Calculations on Zn6S2TeSe3 [P1] with r2SCAN yield an E_form of -0.82 eV/atom.

Calculations on BaZn₂AlSn [I4mm, No. 107] with PET-MAD-S 1.6 (machine-learned potential) yield an E_form of -0.36 eV/atom.

With rMS-RPBEl, we obtain for a two-dimensional structure of GeRhTe₃ [R3̄, No. 148] (1L) (remark: doubtful: it includes the strain energy of another functional's geometry) an E_form of -0.33 eV/atom.

Calculations on Hf₂VC₃ [I4/mmm, No. 139] with PBEsol yield an E_form of -0.71 eV/atom.

With rMS-RPBEl, we obtain for Mo4Pd7Pt [C2] (remark: doubtful: it includes the strain energy of another functional's geometry) an E_form of -0.18 eV/atom.

Calculations on Ti4Co3Pd [R-3m] with MACE-MPA-0 (machine-learned potential) yield an E_form of -0.38 eV/atom.

Calculations on IrRhZnGa [F4̄3m, No. 216] with r²SCAN+SOC yield an E_form of -0.53 eV/atom.

With PBEsol, we obtain for Au8In [C2/m] an E_form of -0.06 eV/atom.

Calculations on Sc₃NiCu₂ [Cmmm, No. 65] with mBEEF (remark: doubtful: it includes the strain energy of another functional's geometry) yield an E_form of -0.39 eV/atom.

Calculations on ordered SrAg₂Te₁.₅S₀.₅ [Amm2, No. 38] with PBEsol (remark: doubtful: it relaxed to a cell whose proportions differ from the given one's by over 8%) yield an E_form of -0.68 eV/atom.

With vdW-DF, we obtain for V₂MoMn [Pmma, No. 51] (remark: doubtful: it includes the strain energy of another functional's geometry) an E_form of -0.14 eV/atom.

With LDA, we obtain for AgAuO3 [Cc] (remark: doubtful: it includes the strain energy of another functional's geometry) an E_form of -0.25 eV/atom.

Calculations on ordered AgSnSi₀.₅Ge₁.₅Te₄ [C2/m, No. 12] with PBEsol yield an E_form of -0.09 eV/atom.

With HSE06, we obtain for ordered Mn₂Ga₀.₅Al₂.₅ [C2/m, No. 12] (remark: doubtful: it includes the strain energy of another functional's geometry) an E_form of -0.05 eV/atom.

With r2SCAN, we obtain for Cs₂Pb₂STe₂ [C2/m, No. 12] an E_form of -0.88 eV/atom.

With PET-OMAD-S (machine-learned potential), we obtain for Al₄Ga₂PN₅ [C2, No. 5] an E_form of -0.63 eV/atom.

Calculations on BaNiF6 [R-3m] with PBEsol yield an E_form of -2.48 eV/atom.

With optB88-vdW, we obtain for Ta₄Ru₂NiPdSn₄ [I4̄, No. 82] (remark: doubtful: it includes the strain energy of another functional's geometry) an E_form of -0.16 eV/atom.

With HSE06, we obtain for Ti₂NiAl₃ [P6₃/mmc, No. 194] (remark: doubtful) an E_form of -0.56 eV/atom.

With HSE06, we obtain for NiNbP₂ [P6₃/mmc, No. 194] (remark: doubtful: it includes the strain energy of another functional's geometry) an E_form of -0.85 eV/atom.

Calculations on Zr₂Ni₂Ag [P4/mbm, No. 127] with HSE06 (remark: doubtful: it includes the strain energy of another functional's geometry) yield an E_form of -0.36 eV/atom.

With HSE06, we obtain for Pb3Nb2O8 [R-3m] an E_form of -1.99 eV/atom.

Calculations on Sb₂SeTe₂ [P2/m, No. 10] with SG4 (remark: doubtful: it includes the strain energy of another functional's geometry) yield an E_form of -0.15 eV/atom.

Calculations on SC16 gallium arsenide with PBEsol yield an E_form of -0.19 eV/atom. As measured, GaAs (F-43m) has a formation enthalpy of -87.7 kJ/mol, or -0.4545 eV/atom (298 K, tin solution calorimetry).

With RPA@PBEsol, we obtain for HfNi5 [F-43m] (remark: doubtful: it includes the strain energy of another functional's geometry) an E_form of -0.30 eV/atom.

Calculations on MgCd₃Zn₂Te₂S₄ [Cm, No. 8] with r2SCAN yield an E_form of -0.84 eV/atom.

Calculations on Sc₄AgZn₂Al [R3̄m, No. 166] with N12 (remark: doubtful: it includes the strain energy of another functional's geometry) yield an E_form of -0.32 eV/atom.

With N12, we obtain for Hf₃RuZn₂ [P4/mmm, No. 123] (remark: doubtful: it includes the strain energy of another functional's geometry) an E_form of -0.37 eV/atom.

With r²SCAN+rVV10, we obtain for Mo₂CoRh₃Cu₂ [C222, No. 21] an E_form of -0.03 eV/atom.

Calculations on Re₄FeSi₃ [I4/mcm, No. 140] with revTPSS (remark: doubtful: it includes the strain energy of another functional's geometry) yield an E_form of -0.23 eV/atom.

Calculations on ordered InAs₀.₂₅P₀.₁₂₅Sb₀.₆₂₅ [Cm, No. 8] with PET-MAD-S 1.6+D3(BJ) (machine-learned potential) yield an E_form of -0.24 eV/atom.

With PET-MAD-S 1.6 (machine-learned potential), we obtain for Zr₃MoHf₂Ta₂C₄N₄ [C2/m, No. 12] an E_form of -1.26 eV/atom.